{"compound": "Ba4O3", "space_group": "No. 166", "method": "r²SCAN", "E_f [eV per atom]": -2.36}
{"compound": "Cd3HgS2Te2", "space_group": "No. 160", "method": "HSE", "calculated E_gap [eV]": 0.49}
{"compound": "C8H4Cr2Se8P2", "space_group": "No. 64", "method": "r²SCAN", "calculated minimum vertical band gap [eV]": 1.017}
{"compound": "Cr2Ga2S5", "space_group": "No. 194", "method": "r2SCAN+rVV10", "calculated density [g/cc]": 3.843, "average nearest-neighbor distance ⟨d_NN⟩ [angstrom]": 2.334, "a-axis length [angstrom]": 3.657, "lattice constant c [angstrom]": 30.13, "Cr-site bond length averaged over the 7 nearest neighbours [angstrom]": 2.593}
{"compound": "SnSi4", "space_group": "No. 141", "system": "constrained to the GeSi4 lattice", "method": "HSE", "C33 [GPa]": 174.6, "C44 [GPa]": 66.49, "Hill-averaged Poisson ratio": 0.303, "polycrystalline longitudinal sound velocity [km s⁻¹]": 7.264, "transverse elastic wave velocity in the polycrystal [km s⁻¹]": 3.865, "Debye temperature from elastic constants [K]": 468.9}
{"compound": "palmierite-type Ba3Nb2O8", "system": "at a pressure of 3 GPa", "method": "r²SCAN", "mean atomic volume [A^3/atom]": 16.7, "expt.": "Ba3Nb2O8 (R-3m) at ambient pressure: volume 17.29 Å³/atom (diffraction)"}
{"compound": "RbLi3Ta4O12", "space_group": "Im-3", "method": "GGA-PBEsol", "remark": "without LO-TO splitting", "highest phonon wavenumber at q = 0 (without LO–TO splitting) [cm^-1]": 864}
{"compound": "ScCu4As2", "space_group": "No. 136", "method": "HSE", "density of electronic states g(E) within roughly 0.4 eV on either side of the Fermi level [states/eV per atom]": 0.224}
{"compound": "Ba3Sr3Pb2SbGe3", "space_group": "No. 5", "system": "(010) in-plane biaxial strain of -2%", "method": "HSE12s", "calculated E_gap [eV]": 0.00}
{"compound": "Nb4AlN3", "space_group": "No. 194", "method": "r2SCAN+rVV10", "calculated E_gap [eV]": 0.00}
{"compound": "Li2Ba2SbBi", "space_group": "No. 187", "system": "shear strain of +4.5% between the [0001] and [11-20] directions", "method": "HSE", "calculated minimum vertical band gap [eV]": 1.286, "directional harmonic mean hole mass ⟨1/m_h*⟩⁻¹ [m_0]": 0.224, "energy relative to the unstrained structure [meV atom⁻¹]": 5.290, "τ_shear [GPa]": 1.151}
{"compound": "Sn2SiPTe2", "space_group": "P-4m2", "method": "HSE", "calculated E_gap [eV]": 0.00}
{"compound": "Cs3RhF6", "space_group": "C2/m", "system": "-2% uniaxial strain along [010]", "method": "r²SCAN", "calculated E_gap [eV]": 2.73}
{"compound": "C13H6F3I2N", "space_group": "No. 19", "system": "at a pressure of 4 GPa", "method": "LDA", "electron effective mass m* [m_0]": 3.00}
{"compound": "MgB2GeN4", "space_group": "I-42m", "method": "SG4", "K_0 [GPa]": 250}
{"compound": "chalcopyrite MgSiP2", "space_group": "I-42d", "system": "+1% uniaxial strain along [100], other dimensions held", "method": "r²SCAN", "directional harmonic mean hole mass ⟨1/m_h*⟩⁻¹ [m_0]": 0.368, "median optical transition energy [eV]": 4.984, "energy relative to the unstrained structure [meV atom⁻¹]": 0.820, "σ_uniaxial (tensile > 0) [GPa]": 1.294}
{"compound": "C2H12F6N6Ti", "space_group": "C2/m", "method": "rVV10", "frequency of the lowest Γ-point optical mode (negative values denote imaginary frequencies) [cm^-1]": 48.85}
{"compound": "Ta3Nb4Co6", "space_group": "No. 166", "method": "r²SCAN", "a-axis length [angstrom]": 4.955, "lattice constant c [angstrom]": 25.81, "calculated density [g/cc]": 11.51, "average nearest-neighbor distance ⟨d_NN⟩ [angstrom]": 2.526, "shortest bond length from Co to its first coordination sphere [angstrom]": 2.417, "maximum first-shell Co–neighbour separation r_max [angstrom]": 3.001}
{"compound": "Nb3SnC", "space_group": "No. 63", "method": "r²SCAN", "mean atomic volume [A^3/atom]": 16.3}
{"compound": "HfZrRh4", "space_group": "No. 216", "method": "HSE", "mean atomic volume [A^3/atom]": 16.1}
{"compound": "hexagonal MnNiSi", "method": "r²SCAN", "remark": "doubtful", "mean atomic volume [A^3/atom]": 12.0}
{"compound": "theta-Al2O3", "system": "shear strain of +2.25% between the [100] and [010] directions", "method": "DD-r2SCANH", "calculated E_gap [eV]": 8.45, "expt.": "unstrained Al2O3 (θ, C2/m): band gap 7.4 eV"}
{"compound": "TiOCl", "space_group": "No. 59", "system": "-1.5% strain applied along the [010] axis", "method": "rev-vdW-DF2", "energy relative to the unstrained structure [meV atom⁻¹]": 3.497, "σ_uniaxial (tensile > 0) [GPa]": -4.098}
{"compound": "rock-salt ScP", "method": "HSE", "density of electronic states g(E) within roughly 0.2 eV on either side of the Fermi level [states/eV per atom]": 0.081}
{"compound": "CoIrPt2Cu2", "space_group": "No. 12", "method": "rMS-RPBEl", "calculated E_gap [eV]": 0.00}
{"compound": "Zn5HgTe6", "space_group": "No. 1", "method": "r²SCAN", "absorption edge at α = 10 μm⁻¹ [eV]": 1.881, "reflectance at 589 nm [%]": 41.53, "real refractive index (589 nm)": 4.433, "real refractive index (193 nm)": 1.278, "Im(ñ) at 193 nm": 2.258}
{"compound": "Sn2MgO3", "space_group": "No. 31", "system": "(001) plane strained biaxially by +2%, remaining dimensions unchanged", "method": "r²SCAN", "absorption edge at α = 10 μm⁻¹ [eV]": 2.248, "reflectance at 589 nm [%]": 24.37, "real refractive index (589 nm)": 2.934, "Im(ñ) at 589 nm": 0.200, "real refractive index (193 nm)": 1.703, "Im(ñ) at 193 nm": 1.047}
{"compound": "LiSr2AuO4", "space_group": "No. 123", "system": "(001) in-plane biaxial strain of +2%", "method": "mBJ", "electron effective mass m* [m_0]": 1.33}
{"compound": "Pb2SnTiO6", "space_group": "No. 225", "system": "(001) plane strained biaxially by +2.25%, remaining dimensions unchanged", "method": "GGA-PBEsol", "electron effective mass m* [m_0]": 0.28}
{"compound": "L12 NbRu3", "system": "-2.4% strain applied along the [110] axis", "method": "WC", "density of electronic states g(E) within roughly 0.2 eV on either side of the Fermi level [states/eV per atom]": 1.136, "average Fermi velocity [10⁵ m/s]": 4.669}
{"compound": "Ti3VO8", "space_group": "No. 71", "system": "(100) in-plane biaxial strain of +0.75%", "method": "r²SCAN", "a-axis length [angstrom]": 5.889, "length of lattice vector b [angstrom]": 6.491, "lattice constant c [angstrom]": 6.524, "calculated density [g/cc]": 4.295, "average nearest-neighbor distance ⟨d_NN⟩ [angstrom]": 1.940, "shortest bond length from O to its first coordination sphere [angstrom]": 1.932}
{"compound": "C10H5Cl2NO2", "space_group": "No. 2", "method": "r2SCAN+D3(BJ)", "mean atomic volume [A^3/atom]": 11.2, "expt.": "volume 11.82 Å³/atom (173 K, diffraction)"}